Computed values

Task: estimate the hybrid DFT (HSE06) result for MnCoPd2Ni2 [P2/m] (-0.75% uniaxial strain along [010]) (remark: doubtful).
Answer: volume 14 Å³/atom

Task: estimate the AM05 result for Rh3MnAs4 [Pm].
Answer: volume 15 Å³/atom

Q: What does MACE-MPA-0+D3(BJ) (machine-learned potential) give for orthorhombic In4P2BiSb [Pmm2, no. 25]?
A: The volume is 31 Å³/atom.

Q: What does DFT (r2SCAN) give for SiO2 [Ama2] (at 4 GPa)?
A: The volume is 13 Å³/atom.
When SiO2 (P3221) at ambient pressure is measured, the volume is 12.56 Å³/atom (diffraction).

Q: What does MACE-MPA-0+D3(BJ) (machine-learned potential) give for monoclinic HgAg4Ge2O7 [Cc, no. 9]?
A: The volume is 15 Å³/atom.

Task: estimate the rVV10 result for trigonal SrH2S2 [P-3m1, no. 164].
Answer: volume 22 Å³/atom

Q: What does DFT (r2SCAN) give for TiNb4C4 [I4/m] (-1% uniaxial strain along [110])?
A: The volume is 12 Å³/atom.

Task: estimate the rev-vdW-DF2 result for SnH4 [I-43m] (remark: doubtful: two programs disagree under rev-vdW-DF2).
Answer: volume 17 Å³/atom

Task: estimate the r²SCANh result for trigonal Lu2S2Te [P-3m1, no. 164].
Answer: volume 25 Å³/atom

Task: estimate the DFT (r2SCAN) result for Ti2Co3Cu2 [R3m].
Answer: volume 13 Å³/atom

Q: What does MACE-MPA-0 (machine-learned potential) give for monoclinic SnCdAsSb [Cc, no. 9] (-1% uniaxial strain along [001])?
A: The volume is 32 Å³/atom.

Q: What does PET-MAD-S 1.6 (machine-learned potential) give for rhombohedral AlGaIn5Sb7 [R3m, no. 160]?
A: The volume is 27 Å³/atom.

Q: What does DFT (r2SCAN) give for Ge3Si8C [P3m1]?
A: The volume is 19 Å³/atom.

Task: estimate the mBEEF result for cubic MgAuY2 [Fm-3m, no. 225] (+2% biaxial strain in the (111) plane).
Answer: volume 25 Å³/atom

Task: estimate the DFT (r2SCAN) result for trigonal MoWNb [P3m1, no. 156] (at 16 GPa).
Answer: volume 16 Å³/atom

Task: estimate the DFT (r2SCAN) result for trigonal GaIn5As4Sb2 [P3m1, no. 156].
Answer: volume 30 Å³/atom

Q: What does PET-MAD-S 1.6 (machine-learned potential) give for trigonal Cd4Hg2S3Se3 [P3m1, no. 156]?
A: The volume is 27 Å³/atom.

Task: estimate the MACE-MPA-0 (machine-learned potential) result for monoclinic InAuCu4 [C2/m, no. 12].
Answer: volume 15 Å³/atom

Task: estimate the DFT (r2SCAN) result for Co3Sn2AgIn2 [R3m].
Answer: volume 17 Å³/atom

Task: estimate the r²SCAN+D3(BJ) result for orthorhombic Mo3TiSe6Te2 [Imm2, no. 44].
Answer: volume 22 Å³/atom

Task: estimate the DFT (r2SCAN) result for MgLa2SiO6 [R-3].
Answer: volume 11 Å³/atom

Q: What does MEAM (force field) give for hexagonal Ni5Mn [P-62m, no. 189] (-1.5% biaxial strain in the (0001) plane)?
A: The volume is 11 Å³/atom.

Task: estimate the hybrid DFT (HSE06) result for YLi2Sn2 [P4/nmm].
Answer: volume 22 Å³/atom

Task: estimate the DFT (r2SCAN) result for Hf3Zr3PtNi [R3].
Answer: volume 19 Å³/atom

Task: estimate the DFT (r2SCAN) result for monoclinic Pd2Pt3Fe2 [C2/m, no. 12].
Answer: volume 14 Å³/atom

Q: What does revTPSS give for RuAl2 [I4/mmm] (-0.5% uniaxial strain along [001])?
A: The volume is 14 Å³/atom.

Q: What does DFT-PBEsol give for trigonal Sn4CuPdNi2 [P-3m1, no. 164]?
A: The volume is 18 Å³/atom.

Q: What does DFT-PBEsol give for rhombohedral Ga8NAs4Sb3 [R3m, no. 160]?
A: The volume is 23 Å³/atom.

Q: What does DFT-PBEsol give for trigonal GaBN2 [P3m1, no. 156] (-1% biaxial strain in the (0001) plane)?
A: The volume is 8 Å³/atom.

Task: estimate the DFT (r2SCAN) result for AlSiSb [P3m1].
Answer: volume 26 Å³/atom

Task: estimate the PET-OMat-S (machine-learned potential) result for monoclinic Ta2SnSe4 [C2/m, no. 12].
Answer: volume 23 Å³/atom

Task: estimate the PBEsol+D3(BJ) result for tetragonal CdS (cadmium(II) sulfide) [P42/mnm, no. 136].
Answer: volume 25 Å³/atom
Measurements on CdS (F-43m) find a volume of 24.81 Å³/atom (diffraction).